| formula | space group | system | functional | remark | result | experiment |
|---|---|---|---|---|---|---|
| monoclinic SnSiO4 | P2_1/c, monoclinic | - | DFT-PBE | - | ρ 5.754 g/cm³; avg. NN distance rNN 1.833 Å; unit cell dimension a 5.332 Å; cell length b 4.599 Å; c-axis lattice parameter 5.347 Å; lattice angle β of the conventional cell 111.9 deg | - |
| B2 RhMn | - | - | DFT-PBEsol | - | ρ 9.829 g/cm³; avg. NN distance rNN 2.587 Å; unit cell dimension a 2.988 Å; avg. NN distance at the Mn site (8 neighbors) 2.587 Å | a = 3.044 Å |
| orthorhombic ZnMg3O4 | Cmmm, orthorhombic | - | DFT-PBEsol | - | ρ 4.447 g/cm³; avg. NN distance rNN 2.103 Å; unit cell dimension a 5.971 Å; cell length b 8.453 Å; c-axis lattice parameter 2.993 Å; minimum distance from Zn to any other atom 2.132 Å | - |
| Ga2Al3As4P | R3m | - | DFT-PBE | - | ρ 3.970 g/cm³; avg. NN distance rNN 2.451 Å; unit cell dimension a 4.025 Å; c-axis lattice parameter 49.28 Å; avg. NN distance at the P site (4 neighbors) 2.428 Å | - |
| In3Cu5O4 | C2/m | at 20 GPa | DFT-PBE | - | ρ 8.086 g/cm³; avg. NN distance rNN 2.030 Å; minimum distance from Cu to its nearest neighbors 1.848 Å; longest Cu–X distance (X = first-shell neighbor) 1.920 Å; relative change in volume ΔV/V0 -29.87 % | - |
| MgB2CGe | Pmn21 | - | DFT-PBEsol | - | ρ 3.468 g/cm³; avg. NN distance rNN 1.939 Å; unit cell dimension a 2.807 Å; cell length b 9.563 Å; c-axis lattice parameter 4.658 Å; avg. NN distance at the Mg site (9 neighbors) 2.462 Å | - |
| Sr2ZrPbO6 | P4/mmm | - | DFT-PBE | - | ρ 6.273 g/cm³; avg. NN distance rNN 2.269 Å; unit cell dimension a 4.232 Å; c-axis lattice parameter 8.419 Å; avg. NN distance at the Zr site (6 neighbors) 2.097 Å | - |
| monoclinic NiHf3Si4 | Pm, monoclinic | - | DFT-PBEsol | - | ρ 9.290 g/cm³; avg. NN distance rNN 2.468 Å; unit cell dimension a 5.080 Å; cell length b 3.773 Å; c-axis lattice parameter 6.706 Å; lattice angle β of the conventional cell 100.8 deg | - |
| trigonal WTiS3Se | P3m1, trigonal | - | PBE+D3(BJ) | - | ρ 6.105 g/cm³; avg. NN distance rNN 2.431 Å; unit cell dimension a 3.246 Å; c-axis lattice parameter 12.13 Å; avg. NN distance at the W site (6 neighbors) 2.427 Å | - |
| B2 AuCd | Pm-3m, cubic | - | DFT-PBEsol | - | ρ 14.02 g/cm³; avg. NN distance rNN 2.877 Å; unit cell dimension a 3.322 Å; avg. NN distance at the Cd site (8 neighbors) 2.877 Å | a = 3.312 Å (β, bcc, phase stable above 100 °C); AuCd (trigonal, P31m): density = 14.02 g/cm³ (298 K, X-ray density, X-ray diffraction) |
| tetragonal ZrCs2F4I2 | P4/mmm, tetragonal | - | DFT-PBE | - | ρ 4.331 g/cm³; avg. NN distance rNN 2.702 Å; unit cell dimension a 4.708 Å; c-axis lattice parameter 11.88 Å; avg. NN distance at the I site (8 neighbors) 3.533 Å | - |
| epsilon-titanium monoxide | - | - | DFT-PBEsol | - | ρ 5.252 g/cm³; avg. NN distance rNN 2.001 Å; unit cell dimension a 4.963 Å; c-axis lattice parameter 2.839 Å; minimum distance from Ti to any other atom 1.959 Å | a = 4.994, c = 2.877 Å (single crystal, X-ray diffraction); TiO (phase not stated): density = 4.95 g/cm³ (298 K) |
| rhombohedral Cu8HfSc3 | R3m, rhombohedral | - | DFT (r2SCAN) | - | ρ 7.725 g/cm³; avg. NN distance rNN 2.596 Å; unit cell dimension a 4.989 Å; c-axis lattice parameter 24.59 Å; avg. NN distance at the Cu site (6 neighbors) 2.499 Å | - |
| orthorhombic hafnium disilicide (HfSi2) | Immm, orthorhombic | - | DFT-PBEsol | - | ρ 8.291 g/cm³; avg. NN distance rNN 2.674 Å; unit cell dimension a 3.106 Å; cell length b 3.395 Å; c-axis lattice parameter 8.913 Å; minimum distance from Hf to any other atom 2.812 Å | HfSi2 (C49, Cmcm): density = 8030 kg/m³ |
| orthorhombic TaCa2O4 | Cmce, orthorhombic | - | DFT (r2SCAN) | - | ρ 5.791 g/cm³; avg. NN distance rNN 2.091 Å; unit cell dimension a 12.53 Å; cell length b 5.449 Å; c-axis lattice parameter 5.460 Å; avg. NN distance at the Ta site (6 neighbors) 2.018 Å | - |
| monoclinic Pt2Ru2GeSi3 | Pm, monoclinic | - | DFT-PBE | - | ρ 10.54 g/cm³; avg. NN distance rNN 2.440 Å; unit cell dimension a 5.713 Å; cell length b 3.208 Å; c-axis lattice parameter 6.442 Å; lattice angle β of the conventional cell 90.21 deg | - |
| rock-salt ZrN | Fm-3m | +1.5% uniaxial strain along [001] | DFT-PBEsol | - | ρ 7.323 g/cm³; avg. NN distance rNN 2.272 Å; minimum distance from N to its nearest neighbors 2.272 Å; longest N–X distance (X = first-shell neighbor) 2.312 Å; mean lateral strain ε_lat -0.238 % | unstrained ZrN (rocksalt, Fm-3m): density = 7.3 g/cm³ (X-ray density) |
| orthorhombic NbTa2MnO8 | Imm2, orthorhombic | - | DFT-PBEsol | not the ground state | ρ 7.645 g/cm³; avg. NN distance rNN 1.985 Å; unit cell dimension a 6.705 Å; cell length b 6.717 Å; c-axis lattice parameter 6.151 Å; avg. NN distance at the Mn site (6 neighbors) 2.093 Å | - |
| NaTl | Fd-3m | +2% biaxial strain in the (110) plane | DFT-PBE | - | ρ 6.478 g/cm³; avg. NN distance rNN 3.318 Å; minimum distance from Tl to its nearest neighbors 3.314 Å; longest Tl–X distance (X = first-shell neighbor) 3.403 Å; strain component in the direction normal to (110) -1.344 % | - |
| Hf2Zr4C3N3 | Cm | - | DFT (r2SCAN) | - | ρ 8.932 g/cm³; avg. NN distance rNN 2.293 Å; unit cell dimension a 17.01 Å; cell length b 3.275 Å; c-axis lattice parameter 5.663 Å; lattice angle β of the conventional cell 109.4 deg | - |
| trigonal NiCoPd2 | P3m1, trigonal | - | DFT-PBEsol | - | ρ 10.75 g/cm³; avg. NN distance rNN 2.496 Å; unit cell dimension a 2.649 Å; c-axis lattice parameter 8.399 Å; avg. NN distance at the Pd site (12 neighbors) 2.676 Å | - |
| rhombohedral lutetium(III) selenide (Lu2Se3) | R-3c, rhombohedral | - | DFT (r2SCAN) | - | ρ 7.180 g/cm³; avg. NN distance rNN 2.775 Å; unit cell dimension a 7.015 Å; c-axis lattice parameter 19.11 Å; avg. NN distance at the Se site (4 neighbors) 2.809 Å | - |
| tetragonal platinum dialuminide (PtAl2) | P4/mmm, tetragonal | - | DFT-PBEsol | - | ρ 7.927 g/cm³; avg. NN distance rNN 2.568 Å; unit cell dimension a 4.191 Å; c-axis lattice parameter 2.970 Å; avg. NN distance at the Pt site (10 neighbors) 2.649 Å | PtAl2 (Fm-3m): density = 7.963 g/cm³ (X-ray) |
| orthorhombic BAl6PAs6 | Imm2, orthorhombic | - | DFT-PBE | - | ρ 3.567 g/cm³; avg. NN distance rNN 2.399 Å; unit cell dimension a 3.924 Å; cell length b 3.924 Å; c-axis lattice parameter 39.49 Å; avg. NN distance at the B site (4 neighbors) 2.262 Å | - |
| Li6MoO6 | R-3 | - | DFT-PBE | - | ρ 3.002 g/cm³; avg. NN distance rNN 1.924 Å; unit cell dimension a 5.730 Å; c-axis lattice parameter 13.63 Å; avg. NN distance at the Mo site (6 neighbors) 1.940 Å | - |
| orthorhombic Al4TaNb | Imma, orthorhombic | - | DFT-PBE | - | ρ 6.498 g/cm³; avg. NN distance rNN 2.709 Å; unit cell dimension a 3.934 Å; cell length b 3.966 Å; c-axis lattice parameter 25.01 Å; avg. NN distance at the Nb site (12 neighbors) 2.877 Å | - |
| RuNi3Si2 | P-3m1 | - | DFT-PBE | - | ρ 7.984 g/cm³; avg. NN distance rNN 2.373 Å; unit cell dimension a 3.930 Å; c-axis lattice parameter 5.182 Å; avg. NN distance at the Ru site (14 neighbors) 2.633 Å | - |
| KYScTaO6 | P4mm | - | PBE+D3(BJ) | - | ρ 5.726 g/cm³; avg. NN distance rNN 2.118 Å; unit cell dimension a 3.987 Å; c-axis lattice parameter 8.206 Å; avg. NN distance at the Sc site (5 neighbors) 2.051 Å | - |
| tetragonal molybdenum mononitride (MoN) | I4/mmm, tetragonal | - | PBE+D3(BJ) | - | ρ 7.968 g/cm³; avg. NN distance rNN 2.074 Å; unit cell dimension a 2.840 Å; c-axis lattice parameter 11.36 Å; minimum distance from Mo to any other atom 2.074 Å | MoN (hexagonal): density = 9.18 g/cm³ (theoretical (full) density) |
| tetragonal InMgLa6C2 | P4/mmm, tetragonal | - | DFT-PBEsol | - | ρ 5.925 g/cm³; avg. NN distance rNN 2.804 Å; unit cell dimension a 5.189 Å; c-axis lattice parameter 10.38 Å; avg. NN distance at the Mg site (12 neighbors) 3.693 Å | - |
| monoclinic SnNiIn3 | Cm, monoclinic | - | DFT-PBE | - | ρ 7.330 g/cm³; avg. NN distance rNN 2.838 Å; unit cell dimension a 5.859 Å; cell length b 3.397 Å; c-axis lattice parameter 12.07 Å; lattice angle β of the conventional cell 100.1 deg | - |
| tetragonal ZrSnPb2O6 | P4/mmm, tetragonal | - | DFT-PBEsol | - | ρ 8.614 g/cm³; avg. NN distance rNN 2.211 Å; unit cell dimension a 4.124 Å; c-axis lattice parameter 8.163 Å; avg. NN distance at the Zr site (6 neighbors) 2.064 Å | - |